Calculated properties

## HfRu2In (Immm, No. 71)
BEEF-vdW results
cell volume per atom: 17.0 Å³ per atom

## BiTeF (P3m1, No. 156)
HSE06+D3 results
min. optical phonon freq. at Γ (imag. as negative): 78.00 cm^-1

## KBiTi2O6 (Pmm2)
HSE06 results
theoretical VBM–CBM gap: 4.44 eV
experiment: K0.5Bi0.5TiO3 (alloy, P4mm): optical gap = 3.01 eV (ceramic, direct-gap Tauc plot, UV-visible Tauc plot)

## Al4PAs2Sb (I-42m)
PET-OMat-S (machine-learned potential) results
min. optical phonon freq. at Γ (imag. as negative): 87.14 cm^-1
directionally averaged lattice thermal conductivity κL at 300 K: 32.18 W/m·K
κL perpendicular to c at 300 K: 33.20 W/m·K
phonon thermal conductivity along the c-axis at 300 K: 30.14 W/m·K
isotropic average of the lattice thermal conductivity tensor at 300 K in the absence of isotopic disorder: 32.60 W/m·K

## Ti4N3 (Cmmm), -2.25% uniaxial strain along [010]
MACE-MPA-0 (machine-learned potential) results
cell volume per atom: 10.7 Å³ per atom

## HfZrN2O (I4mm, No. 107)
PBEsol results
E_f: -2.21 eV atom⁻¹

## In4GaP3Sb2 (R3m, No. 160), under 8 GPa
r2SCAN results
min. optical phonon freq. at Γ (imag. as negative): 20.61 cm^-1

## HfTa3C2As2 (P3m1, No. 156)
HSEsol+SOC results
theoretical VBM–CBM gap: 0.00 eV

## ScAuPtZn (F-43m, No. 216)
MS1 results
E_f: -0.80 eV atom⁻¹

## TiCoGe (P-62m, No. 189)
PBEsol+DMFT results
maximum dynamically screened moment of a d shell in the paramagnetic state: 0.296 Bohr magnetons
largest instantaneous d-electron local moment: 1.614 Bohr magnetons
quasiparticle mass enhancement: 1.419

## MgSc2SeS2Te (P1)
HSE06 results
theoretical direct gap Eg,dir: 2.719 eV

## MgZrPdZn (F-43m, No. 216)
OFR2 results
E_f: -0.48 eV atom⁻¹

## Fe2CoPt2Ni (P4mm)
PBEsol results
theoretical VBM–CBM gap: 0.00 eV

## yttrium orthovanadate (P4/nbm, No. 125)
PBEsol results
min. optical phonon freq. at Γ (imag. as negative): 131.9 cm^-1
directionally averaged lattice thermal conductivity κL at 300 K: 4.914 W/m·K
κL perpendicular to c at 300 K: 4.843 W/m·K
phonon thermal conductivity along the c-axis at 300 K: 5.057 W/m·K
isotropic average of the lattice thermal conductivity tensor at 300 K in the absence of isotopic disorder: 4.917 W/m·K
experiment: YVO4 (I41/amd): thermal conductivity = 9.5 W/(m K) (single crystal, along c, undoped, approximate literature average), thermal conductivity = 8.9 W/(m K) (in the basal plane, 295 K, quasi-one-dimensional flash method)

## LaScPS (R3m, No. 160)
rMS-RPBEl results
E_f: -1.80 eV atom⁻¹

## sodium nitrite (C2, No. 5)
HSE06 results
remark: doubtful: it relaxed to a cell whose proportions differ from the given one's by over 8%
cell volume per atom: 13.7 Å³ per atom
experiment: NaNO2 (Imm2): volume = 13.92 Å³/atom (diffraction)